Q: What does HSE06 give for monoclinic Sn6Si5Ge (Cm)?
A: The theoretical energy band gap is 0.8 eV.

Q: What does r2SCAN+D4 give for monoclinic MgCd2ZnS4 (Pm)?
A: The cell volume per atom is 23 Å3/atom.

Task: estimate the PBEsol result for trigonal Ba5V4O15 (P-3m1) (using the Ba5Nb4O15 cell parameters) (remark: without LO-TO splitting).
Answer: highest-frequency Γ mode without LO–TO splitting 852 cm⁻¹

Q: What does HSE12s give for monoclinic BaAg2SiSe2Te2 (C2) (remark: doubtful)?
A: The conduction-band effective mass is 0.18 m_e.

Task: estimate the r²SCAN result for orthorhombic BaSrZr2O6 (Imm2) (using the BaSrPb2O6 cell parameters).
Answer: theoretical energy band gap 3.8 eV

Experiment gives unstrained FeSi (cubic B20, P213) a band gap of 0.07 eV (single crystal, infrared reflectivity).
Task: estimate the HSE12s result for CsCl-type iron monosilicide (under biaxial strain of -1% in the (110) plane).
Answer: theoretical energy band gap 0.0 eV

Q: What does PET-MAD-S 1.6 (machine-learned potential) give for tetragonal YAg3Ge (P4mm) (remark: without LO-TO splitting)?
A: The highest-frequency Γ mode without LO–TO splitting is 229 cm⁻¹.

Q: What does HSE06 give for trigonal Co2AlSi2 (P-3m1) (under biaxial strain of +1.5% in the (10-10) plane)?
A: The theoretical energy band gap is 0.0 eV.

Q: What does LDA give for ScZr3N4 (Cmmm)?
A: The D(E) averaged from about 0.2 eV below to about 0.2 eV above EF is 0.290 states/eV per atom.

Q: What does r²SCAN give for monoclinic HfTaWMo (Pm) (using the TiTaWMo cell parameters)?
A: The average distance from each atom to its closest neighbor is 2.720 Å and the average distance from the Hf site to its 14 nearest neighbors is 2.959 Å.

Q: What does r²SCAN give for orthorhombic tin(II) sulfide (Pnma) (under uniaxial strain of -2% in the [001] direction) (remark: without LO-TO splitting)?
A: The highest-frequency Γ mode without LO–TO splitting is 294 cm⁻¹.

Task: estimate the LDA result for orthorhombic Cd4HgS4Te (Imm2) (remark: doubtful: it includes the strain energy of another functional's geometry).
Answer: formation energy per atom -0.5 eV per atom

Q: What does PBEsol give for tetragonal HfZrTa2Si2 (I4mm)?
A: The formation energy per atom is -0.7 eV per atom.

Task: estimate the r²SCAN result for Au2AgNiIn2 (C2) (+1% biaxial strain in the (010) plane).
Answer: longest Au–X distance (X = first-shell neighbor) 3.098 Å and strain along the (010) plane normal -1.151 %

Q: What does r²SCAN give for tetragonal VMoTaO6 (P42nm) (remark: not the ground state)?
A: The magnetic moment per atom is 0.4 Bohr magnetons per atom.

Q: What does PBEsol+U give for trigonal BaMoAsO6 (P312)?
A: The theoretical energy band gap is 1.4 eV.